First-principles data

[spin-polarised G0W0 from HSE06 (with r²SCAN+U's spin-orbit coupling added)] Na2CuO2 [Immm], start: HSE06: HSE06+G0W0 band gap with spin-orbit coupling = 3.45 eV, energy separation between spin-up and spin-down conduction band minima from one-shot GW on HSE06 with spin-orbit interaction = 0.00 eV, HSE06+G0W0+SOC energy of the lowest empty d level relative to the conduction band minimum = 1.09 eV
[r²SCAN+U] FeOBr [Pca2_1]: crystal density = 3.66 g/cc, decomposition energy ΔEd (compound minus competing phases) = 63 meV/atom
[PET-MAD, harmonic, on a structure that the potential relaxed and DFT didn't] Cu2Ga5O2N [Cc]: lowest Γ-point optical phonon frequency from a machine-learned potential (negative if imaginary) = 17 cm⁻¹, highest Γ-point phonon frequency without LO-TO splitting (machine-learning potential) = 696 cm⁻¹, lowest cell-doubling zone-boundary phonon frequency (MLIP, imaginary modes shown as negative) = -6 cm⁻¹, maximum phonon frequency (machine-learning potential) = 716 cm⁻¹
[DFT (r2SCAN)] RuOs3O8 [Immm]: crystal density = 10.43 g/cc, decomposition energy ΔEd (compound minus competing phases) = -4 meV/atom, atomisation energy per atom = 5.55 eV per atom, electronic density of states at the Fermi level N(EF) = 0.37 per eV per atom
[r²SCAN+rVV10] KFeSe2 [C2/c]: crystal density = 3.84 g/cc, decomposition energy ΔEd (compound minus competing phases) = 45 meV/atom, atomisation energy per atom = 3.68 eV per atom
[DFT (r2SCAN)] Ca2Cu2Te3 [C2/m]: mean atomic volume = 26.7 Å^3/atom
[the RPA on the spins' coupling (on r²SCAN+U's orbitals)] (H3O)Fe2O(AsF6)4F [Pmc2_1]: energy of antiparallel relative to parallel spins in the random phase approximation = -202 meV per magnetic atom
[DFT (r2SCAN)] HgV2O6 [Pbcn]: mean atomic volume = 11.4 Å^3/atom; vs lab value: HgV2O6 (Pbca): volume = 11.81 Å³/atom (diffraction)
[r²SCAN+U] Li2NiAlCrO5 [R3m]: shear elastic modulus = 78 GPa, tensile modulus = 198 GPa
[r²SCAN+U] RbFeRh2O6 [R-3] (remark: the magnetic order is undecided): maximum local magnetic moment = 3.88 μB, saturation magnetisation μ_0M_s = 0.22 T, abs(P(EF)) = 100 %, energy of the lowest non-ferromagnetic order relative to the ferromagnetic state = -10 meV per magnetic atom
[DFT (r2SCAN)] CaLa2IrO6 [C2/m]: enthalpy of formation = -2.75 eV per atom
[r²SCAN+rVV10] GaS2 [P2_1]: crystal density = 3.10 g/cc, decomposition energy ΔEd (compound minus competing phases) = 142 meV/atom, atomisation energy per atom = 3.60 eV per atom
[hybrid DFT (HSE06)] Zn2HfSnN4 [I-4]: computed smallest direct gap = 3.13 eV, computed Eg (with SOC) = 2.68 eV
[DFT (r2SCAN)] Ca2MgO3 [Cmc2_1]: mean atomic volume = 13.2 Å^3/atom
[r²SCAN+rVV10] VNi3P3 [P2_1/m]: crystal density = 6.59 g/cc, decomposition energy ΔEd (compound minus competing phases) = 121 meV/atom, atomisation energy per atom = 4.86 eV per atom, electronic density of states at the Fermi level N(EF) = 0.21 per eV per atom
[DFT (r2SCAN)] Mo2NiB2 [P4/mbm], (310) surface, no spin: E_vac − EF = 4.51 eV
[derived from AFQMC on cohesion (with the RPA's size correction)] AuGeP [R3m]: electron correlation contribution to the cohesive energy = 2.06 eV per atom
[r²SCAN+rVV10] ZrWTe4 [P-6m2]: mean atomic volume = 28.2 Å^3/atom
[r²SCAN+U] Au5VO4 [I-4]: computed VBM–CBM gap = 0.65 eV
[r²SCAN+rVV10] cristobalite-like BPO4: net spin moment = 0.00 μB per atom
[DFT (r2SCAN)] BaAlO2(O2) [C222_1] (remark: the magnetic order is undecided): net spin moment = 0.17 μB per atom
[DFT (r2SCAN)] Ra3SrSi2O8 [P-3m1] (remark: the crystal is unstable): energy released on reaction with ice = 0.14 eV per molecule
[SCAN] Cs2As3 [Fmmm]: enthalpy of formation = -0.57 eV per atom
[diffusion Monte Carlo on cohesion (with LDA's fixed nodes, against r²SCAN+rVV10)] SrY2Te4 [C2/m]: change in cohesive energy on going from DFT to diffusion QMC = 0.03 eV per atom